First-principles data

Within r2SCAN+rVV10, Al5Se8 [F-43m] is found to have a calculated band gap of 0.00 eV.
Within r2SCAN+rVV10, Zn4Sb2Te3 [P-4] is found to have a calculated band gap of 1.10 eV.
ordered Si3Sb1.5As0.5 [R3m] was studied in HSE06+D3, where its calculated band gap equals 0.21 eV.
Within r2SCAN+rVV10, NaLiPbSnBi6 [P2_1/m] is found to have a calculated band gap of 0.00 eV.
Within r2SCAN+rVV10, Ba3Sn2O5S2 [I4/mmm] is found to have a calculated band gap of 1.00 eV.
ordered Cs2Hg0.5Cd0.5Sn [P-1] was studied in HSE06, where its calculated band gap equals 0.57 eV.
Within HSE06, KBaPb2Hf2TiTaS12 [P1] is found to have a calculated band gap of 1.28 eV.
ordered In0.5Ga0.5Se0.5S0.5 [R3m] was studied in HSE06+D3, where its calculated band gap equals 1.69 eV.
BaAg2SiTe4 [I-42m] was studied in r2SCAN, where its calculated band gap equals 0.38 eV.
Within HSE06, MgSb4O11 [C2] is found to have a calculated band gap of 2.17 eV.
MgGa11Nb3O24 [Cm] was studied in r2SCAN, where its calculated band gap equals 1.23 eV.
Within r2SCANh, SrGa2As2O [R3m] is found to have a calculated band gap of 1.89 eV.
RbPrZnS3 [Pnma] was studied in HSE06 (remark: 4f levels left out), where its calculated band gap equals 2.21 eV.
Within HSE06+D3, germanium(IV) selenide [I4_1/acd] is found to have a calculated band gap of 2.27 eV. In the lab, GeSe2 (amorphous) shows an optical gap of 2.18 eV (298 K, Tauc gap).
BAsO3 [P2_12_12_1] was studied in HSE06, where its calculated band gap equals 6.24 eV.
gallium(III) nitride [R3m] was studied in HSE06, where its calculated band gap equals 3.13 eV. Experimentally, GaN (2H, P63mc) has a band gap of 3.39 eV (300 K).
LaBiO4 [Cmc2_1] was studied in r2SCAN, where its calculated band gap equals 1.45 eV.
Within r2SCAN+rVV10, Cu3TaTe3Se [R3m] is found to have a calculated band gap of 1.22 eV.
MgS2 [Pa-3] was studied in HSE06, where its calculated band gap equals 3.55 eV.
Within optB86b-vdW, titanium(II) bromide [P6_3/mmc] is found to have a calculated band gap of 0.63 eV.
Li2CuSn [F-43m] was studied in r2SCAN, where its calculated band gap equals 0.00 eV.
Within HSE06, Ag3Au3Sn10P12 [R3m] is found to have a calculated band gap of 0.92 eV.
Na4Sr(CN2)3 [Im-3m] was studied in HSE06, where its calculated band gap equals 4.31 eV.
Li3Zr4Ni4In3Pb [R3m] was studied in HSE06, where its calculated band gap equals 0.63 eV.
Within GW (G0W0 from r2SCAN), carborundum [Pbca] is found to have a calculated band gap of 3.87 eV. In the lab, SiC (4H, P63mc) shows a band gap of 3.26 eV (below 5 K).
Within HSE06, double perovskite lanthanum zinc titanate is found to have a calculated band gap of 4.75 eV. Experimentally, it has a band gap of 3.9 eV (powder, diffuse reflectance).
Na2SrTa2Nb2O8 [Amm2] was studied in HSE06, where its calculated band gap equals 1.98 eV.
Within r2SCAN+rVV10, Ge3W4S11 [P-3] is found to have a calculated band gap of 0.70 eV.
nickel(II) metavanadate [P2_1/c] was studied in r2SCAN, where its calculated band gap equals 1.54 eV.
Na2PtH4 [I4/mmm] was studied in HSE06, where its calculated band gap equals 3.21 eV.
Ga4Ge3O12 [C2/m] was studied in HSE06, where its calculated band gap equals 3.96 eV.
Within HSE06, CaTa2N4 [R-3m] is found to have a calculated band gap of 1.51 eV.